First-principles data

With HSE, we obtain for ordered K0.5Rb1.5PdH2 (Amm2) a cell length a of 6.077 Å, a lattice constant b of 6.081 Å, a lattice parameter c of 12.77 Å, a ρ of 3.606 g/cm3, an average nearest-neighbor distance of 2.198 Å and a d_min(Pd–first shell) of 1.690 Å.

With HSE, we obtain for CuAg3Si2Se6 (P1) (at p = 1 GPa) a cell length a of 6.571 Å, a lattice constant b of 6.992 Å, a lattice parameter c of 7.015 Å, a ρ of 5.393 g/cm3, an average nearest-neighbor distance of 2.357 Å and a d_min(Se–first shell) of 2.216 Å.

Calculations on CaPtPb2O6 (Cmmm) with r²SCAN yield a cell length a of 7.566 Å, a lattice constant b of 10.69 Å, a lattice parameter c of 3.489 Å, a ρ of 8.776 g/cm3, an average nearest-neighbor distance of 2.100 Å and a d_min(Pb–first shell) of 2.169 Å.

Calculations on ordered Ba1.5Sr0.5Ag2Se3 (Cm) ((100) plane strained biaxially by -0.5%) with HSE yield a cell length a of 16.29 Å, a lattice constant b of 4.374 Å, a lattice parameter c of 12.89 Å, a ρ of 5.983 g/cm3, an average nearest-neighbor distance of 2.863 Å and a d_min(Sr–first shell) of 3.099 Å.

Calculations on W2OF8 (C2/m) ((001) plane strained biaxially by +2.4%) with r2SCAN+rVV10 (remark: doubtful: two programs disagree under rVV10) yield a cell length a of 6.020 Å.

Calculations on BiSb3Te6 (Pm) with rVV10 yield a cell length a of 7.653 Å, a lattice constant b of 4.414 Å, a lattice parameter c of 10.59 Å, a ρ of 6.410 g/cm3, an average nearest-neighbor distance of 3.082 Å and a lattice angle β of the conventional cell of 103.9 °.

With r²SCAN, we obtain for zincblende CdTe a cell length a of 6.558 Å, a ρ of 5.653 g/cm3, an average nearest-neighbor distance of 2.840 Å, a d_min(Cd–first shell) of 2.840 Å and a longest Cd bond length in the first coordination shell of 2.840 Å. In experiments on CdTe (F-43m), a = 6.482 Å (zinc blende) and the density is 5.87 g/cm³ (cubic, 300 K).

With r²SCAN, we obtain for Cu2Al (Cmcm) a cell length a of 7.943 Å, a lattice constant b of 4.382 Å, a lattice parameter c of 4.245 Å, a ρ of 6.926 g/cm3 and an average nearest-neighbor distance of 2.527 Å.

Calculations on ordered Cd0.75Zn0.25Se (R3m) (at p = 3 GPa) with HSE yield a cell length a of 4.184 Å, a lattice parameter c of 41.36 Å, a ρ of 5.709 g/cm3, an average nearest-neighbor distance of 2.544 Å, a d_min(Se–first shell) of 2.429 Å and a longest Se bond length in the first coordination shell of 2.612 Å.

Calculations on TiMnRhGe (F-43m) with HSE yield a cell length a of 5.928 Å, a ρ of 8.874 g/cm3, an average nearest-neighbor distance of 2.567 Å, a d_min(Ge–first shell) of 2.567 Å and a longest Ge bond length in the first coordination shell of 2.567 Å.

Calculations on Pt2Te (P6_3/mmc) with r²SCAN yield a cell length a of 3.918 Å, a lattice parameter c of 8.829 Å, a ρ of 14.65 g/cm3 and an average nearest-neighbor distance of 2.693 Å.

With r²SCAN, we obtain for CdSiN2 (I-42d) ((001) plane strained biaxially by -1.2%) a cell length a of 4.744 Å, a lattice parameter c of 8.297 Å, a ρ of 5.995 g/cm3, an average nearest-neighbor distance of 1.874 Å, a d_min(Cd–first shell) of 2.263 Å and a longest Cd bond length in the first coordination shell of 2.263 Å.

Calculations on MgZnHgO3 (P2/m) (-1% [001] uniaxial strain) with r²SCAN yield a cell length a of 5.394 Å, a lattice constant b of 3.125 Å, a lattice parameter c of 8.580 Å, a ρ of 7.881 g/cm3, an average nearest-neighbor distance of 2.045 Å and an average transverse strain of 0.429 %.

Calculations on InGa2B2P5 (R3m) (at p = 1.5 GPa) with r²SCAN yield a cell length a of 3.637 Å, a lattice parameter c of 45.73 Å, a ρ of 4.097 g/cm3 and an average nearest-neighbor distance of 2.142 Å.

With r²SCAN, we obtain for ordered Cd0.2Hg0.8S0.4Se0.6 (Imm2) a cell length a of 4.301 Å, a lattice constant b of 4.301 Å, a lattice parameter c of 30.23 Å, a ρ of 7.219 g/cm3 and an average nearest-neighbor distance of 2.618 Å.

Calculations on SnPtS2Se2 (C2/m) with r2SCAN+rVV10 yield a cell length a of 13.37 Å, a lattice constant b of 3.670 Å, a lattice parameter c of 6.349 Å, a ρ of 6.353 g/cm3, an average nearest-neighbor distance of 2.477 Å and a lattice angle β of the conventional cell of 115.9 °.

Calculations on Al2BP3 (I-4m2) with r²SCAN yield a cell length a of 3.609 Å, a lattice parameter c of 16.01 Å, a ρ of 2.512 g/cm3 and an average nearest-neighbor distance of 2.208 Å.

Calculations on ordered Na0.5Li0.5O (P6_3/mmc) with r²SCAN yield a cell length a of 3.274 Å, a lattice parameter c of 8.652 Å, a ρ of 2.561 g/cm3 and an average nearest-neighbor distance of 1.855 Å.

With r²SCAN, we obtain for Mg2PN3 (Cmc21) (+1% biaxial strain in the (100) plane) a cell length a of 9.661 Å, a lattice constant b of 5.710 Å, a lattice parameter c of 4.754 Å, a ρ of 3.080 g/cm3, an average nearest-neighbor distance of 1.782 Å and a d_min(Mg–first shell) of 2.070 Å. When Mg2PN3 (Cmc21) is measured, a = 9.759, b = 5.635, c = 4.743 Å (diffraction, on the paper's own axes).

With rev-vdW-DF2, we obtain for WSTe (R3m) (at p = 2 GPa) a cell length a of 3.331 Å, a lattice parameter c of 19.29 Å, a ρ of 9.230 g/cm3, an average nearest-neighbor distance of 2.527 Å, a d_min(S–first shell) of 2.431 Å and a longest S bond length in the first coordination shell of 2.431 Å.

With r²SCAN, we obtain for BaSrSe2O6 (R-3) (+0.5% uniaxial strain along [1-100]) a cell length a of 5.883 Å, a lattice parameter c of 18.06 Å, a ρ of 4.422 g/cm3, an average nearest-neighbor distance of 1.895 Å, a d_min(Ba–first shell) of 2.798 Å and a longest Ba bond length in the first coordination shell of 2.803 Å.

With r²SCAN, we obtain for AuInS2 (R-3m) (+1% [0001] uniaxial strain) a cell length a of 3.866 Å, a lattice parameter c of 22.12 Å, a ρ of 6.538 g/cm3, an average nearest-neighbor distance of 2.378 Å, a d_min(In–first shell) of 2.631 Å and a longest In bond length in the first coordination shell of 2.631 Å.

With rVV10, we obtain for SnSTe (P3m1) a cell length a of 3.968 Å, a lattice parameter c of 12.32 Å, a ρ of 5.506 g/cm3 and an average nearest-neighbor distance of 2.800 Å.

With r²SCAN, we obtain for InAl2BN4 (P-42m) (at p = 7.5 GPa) a cell length a of 4.336 Å, a lattice parameter c of 4.223 Å, a ρ of 4.929 g/cm3, an average nearest-neighbor distance of 1.758 Å, a d_min(Al–first shell) of 1.892 Å and a longest Al bond length in the first coordination shell of 1.892 Å.